Within PBE, cubic CsPbF3 (-2% biaxial strain in the (001) plane) is found to have a mean atomic volume of 22.8 Å3/atom. Experiment gives unstrained CsPbF3 (Pm-3m) a volume of 21.77 Å³/atom (diffraction).

Within PET-OMAD-S (machine-learned potential), SnGeTe2 [Fd-3m, #227] is found to have a mean atomic volume of 28.2 Å3/atom.

shcherbinaite (V2O5) was studied in r2SCAN+rVV10, where its computed minimum vertical band gap equals 2.367 eV. Experimentally, it has a smallest direct gap of 2.3 eV (powder, diffuse reflectance).

Sc3Ga3WO12 [R3, #146] was studied in PBE (remark: doubtful), where its conduction-band effective mass equals 3.21 m₀.